formula & space group & case & method & remark & result & experiment \\
\hline
Mn2FeGa & F-43m & -2% biaxial strain in the (001) plane & r2SCAN & - & density of states within about 0.2 eV of the Fermi level 0.651 states/eV per atom; mean Fermi velocity 2.211 10⁵ m/s; spin polarisation near the Fermi level 38.11 %; largest spin moment on one atom 3.298 μB; energy relative to the unstrained cell 1.771 meV/atom; mean in-plane stress, positive in tension -0.983 GPa & - \\
YCoAl5 & P4/mmm & under uniaxial strain of +3% in the [100] direction & HSE06 & - & computed band gap 0.0 eV & - \\
Hf2GaC & P63/mmc & - & MACE-MPA-0 (machine-learned potential) & - & elastic constant C44 89.01 GPa; Poisson's ratio (Hill average) 0.236; longitudinal speed of sound in a polycrystal 4.604 km/s; transverse speed of sound in a polycrystal 2.707 km/s; elastic Debye temperature 351.4 K & - \\
orthorhombic Bi2SiO5 & Cmc2_1 & (100) biaxial strain, ε_∥ = -1.5%, ε_⊥ = 0 & MVS & - & computed smallest direct gap 3.664 eV & - \\
In4N3As & P3m1 & - & r2SCAN & - & lowest optical phonon at the zone centre (negative if imaginary) 36.22 cm⁻¹ & - \\
Sr3TaN3 & Cmcm & - & HSE12s & - & computed band gap 1.6 eV & - \\
K2TlVSe4 & I-42m & under uniaxial strain of -1% in the [001] direction & PET-OMat-S+D3(BJ) (machine-learned potential) & - & volume 29 Å³/atom & - \\
Al5Sb3Se3 & Pmm2 & - & LDA & - & volume 27 Å³/atom & - \\
α-quartz SiO2 & P3221 & -2% biaxial strain in the (0001) plane & LDA & - & computed smallest direct gap 6.140 eV & unstrained SiO2 (P42/mnm): optical gap 8.75 eV (single crystal, 290 K, optical absorption threshold) \\
α-VIr & - & under uniaxial strain of -1.2% in the [010] direction & HSE06 & - & density of states within about 0.2 eV of the Fermi level 0.143 states/eV per atom; energy relative to the unstrained cell 2.420 meV/atom; uniaxial stress, positive in tension -4.743 GPa & - \\
Hf2ZrPbO8 & I-4 & - & PBEsol & - & volume 11 Å³/atom & - \\
zinc-blende BeSe & F-43m & biaxially strained by +2.4% in the (111) plane & HSE06 & - & lowest optical phonon at the zone centre (negative if imaginary) 474.6 cm⁻¹ & - \\
In2Ge2Ga2Te5Se & Amm2 & - & HISS & doubtful: the cell and its end members may not have kept one structure & energy of mixing from InGeGaTe3 and InGeGaSe3 in the I4mm structure 12.82 meV/atom & - \\
Cs3Au2I & P4/mmm & - & SevenNet-0 (machine-learned potential) & - & bulk modulus 9 GPa & - \\
NiCu3 & Pm-3m & on the lattice of NiPt3 & HSE12s & - & computed band gap 0.0 eV & unstrained Cu0.75Ni0.25 (alloy, Fm-3m): band gap 0 eV (metallic, no gap) \\
KRbCaZn2Se4 & Cm & - & PBEsol & - & volume 27 Å³/atom & - \\
Zn2GaAl3O8 & R-3m & +2.4% biaxial strain in the (0001) plane, other dimensions held & r2SCAN & - & mean distance to the nearest neighbour 1.953 Å; shortest distance from Zn to its first shell of neighbours 1.986 Å; longest distance from Zn to its first shell of neighbours 1.994 Å & - \\
NiCo2GeSi2 & P4mm & - & r2SCAN & - & density 7.494 g/cm³; mean distance to the nearest neighbour 2.399 Å; lattice constant a 2.769 Å; lattice constant c 8.825 Å; mean distance from the Ni site to its 14 nearest neighbours 2.656 Å & - \\
NaCuAsO4 & I-4 & - & r2SCAN & - & volume 14 Å³/atom & NaCuAsO4 (P21/c): volume 12.06 Å³/atom (293 K, diffraction) \\
Cu2GaAlTe4 & I-42m & - & HSE06 & - & computed band gap 1.0 eV & Cu2GaAlTe4 (alloy, I-42d): band gap 1.45 eV (nanostructure) \\
A15 Zr3Au & Pm-3n & - & PBEsol & - & density of states within about 0.2 eV of the Fermi level 1.073 states/eV per atom; shear modulus (Hill average) 59.74 GPa; Young's modulus (Hill average) 155.4 GPa; elastic constant C11 241.9 GPa; elastic constant C12 73.49 GPa; elastic constant C44 47.35 GPa & - \\
CaIn2O4 & P2_1/m & - & PBEsol & - & computed band gap 2.0 eV & CaIn2O4 (Pnma): band gap 3.2 eV (powder, approximate, RuO2-loaded photocatalyst) \\
Na3AsS4 & Pmn2_1 & - & r2SCAN & without LO-TO splitting & highest zone-center phonon 421 cm-1 & - \\
CoSi & Immm & using the RuSi cell parameters & HSE06 & - & computed band gap 0.0 eV & - \\